vanadium cobalt silicide (VCoSi) [F-43m] | r²SCAN (remark: doubtful) | directionally averaged hole effective mass (harmonic mean) 0.723 m_e
chalcopyrite cadmium silicon arsenide | PBE+D3(BJ) | ΔH$_{f}$ -0.07 eV per atom [experimental value: formation enthalpy = -74.5 kJ/mol]
K$_{2}$TaSbO$_{6}$ [P4/mmm], +2% uniaxial deformation along [110] | r²SCAN | cell parameter a 4.011 angstrom | c-axis length 7.918 angstrom | mass density 6.219 g/cm^3 | mean NN distance 2.152 angstrom | shortest bond length from O to its first coordination sphere 1.974 angstrom | longest O–neighbour distance in the first coordination sphere 2.006 angstrom
TiAl2 [Cmmm] | PBEsol | DOS within ~0.2 eV of E$_{F}$ 0.436 states/eV per atom
Ni$_{2}$NBr [P3m1] | revPBE | ΔH$_{f}$ 0.36 eV per atom
InGa$_{2}$SbBi$_{2}$ [P3m1], +1.5% (0001) biaxial strain | PET-OMAD-S (machine-learned potential) | mean atomic volume 33.3 A^3/atom
ordered Mg$_{0.75}$Zn$_{0.25}$S [P-6m2] | HSE06@PBE | theoretical electronic band gap 2.67 eV
Mg2SiO4 [P-3m1], +2% uniaxial strain along [0001] | PBE | theoretical electronic band gap 4.66 eV [experimental value: unstrained Mg2SiO4 (forsterite, Pnma): band gap = 8.4 eV (single crystal)]
mercury zinc telluride (HgZn$_{2}$Te$_{3}$) [P6$_{3}$mc] | PBEsol | incompressibility 46 GPa
Pb2NiVO6 [C2/m] | PBE+U | magnetic moment per atom 0.00 μB/atom
scandium gallium oxide (ScGaO$_{3}$) [I4/mcm] | PBE | theoretical E$_{g}$ (direct) 2.582 eV
rock salt tin monosulfide | PET-OMat-S (machine-learned potential) | mean atomic volume 25.0 A^3/atom [experimental value: volume = 24.39 Å³/atom (diffraction)]
Sn3SiGe2 [Imm2], -2% biaxial strain in the (001) plane | r²SCAN | mean atomic volume 27.6 A^3/atom
Ag$_{3}$Cu$_{3}$Sn$_{2}$ intermetallic [Pm] | r²SCAN | DOS within ~0.2 eV of E$_{F}$ 0.222 states/eV per atom
MgZrTiO5 [Amm2], +1.5% shear strain between [100] and [010] | HSE06 | theoretical E$_{g}$ (direct) 4.871 eV
GaAl4As5 [R3m], +1.2% uniaxial strain along [0001] | PET-OMat-S (machine-learned potential) | E(ε) − E(0) 1.342 meV per atom | uniaxial stress (tension positive) 1.484 GPa
MgZnGa4O8 [F-43m] | PBE | theoretical E$_{g}$ (direct) 3.025 eV [experimental value: Zn0.5Mg0.5Ga2O4 (alloy, spinel, Fd-3m): optical gap = 4.75 eV (single crystal, pseudo-direct, optical absorption)]
InAgO [P4/mmm] | PBEsol | DOS within ~0.2 eV of E$_{F}$ 0.184 states/eV per atom | c$_{11}$ 92.48 GPa | c$_{12}$ 78.38 GPa | c$_{13}$ 59.23 GPa | c$_{33}$ 216.0 GPa | c$_{44}$ 2.87 GPa
CsCl-type CoFe | PBE | magnetic moment per atom 2.27 μB/atom [experimental value: saturation moment per atom = 2.42 μB (ordered alloy)]
ZrMoN2 [P3m1] | PET-OMat-S (machine-learned potential) (remark: without LO-TO splitting) | ω$_{max}$(Γ) 523 cm⁻¹
ordered In$_{0.5}$Ga$_{0.5}$Se, 2D sheet | LDA (remark: doubtful) | ionization energy 6.14 eV
B19 TiPd [Pmma], +4.5% uniaxial deformation along [010] | PBE | cell parameter a 4.513 angstrom | lattice constant b 2.925 angstrom | c-axis length 4.845 angstrom | mass density 8.010 g/cm^3 | mean NN distance 2.733 angstrom | shortest bond length from Pd to its first coordination sphere 2.733 angstrom [experimental value: TiPd (Pmma): a = 4.55 Å (powder, X-ray diffraction, on the paper's own axes)]
GeBi$_{2}$SeTe$_{3}$, 2D sheet | PET-MAD-S 1.6 (machine-learned potential) | ΔH$_{f}$ -0.24 eV per atom
TlPbClI2 [P4/mmm] | GW (G0W0 from PBE) | theoretical electronic band gap 1.89 eV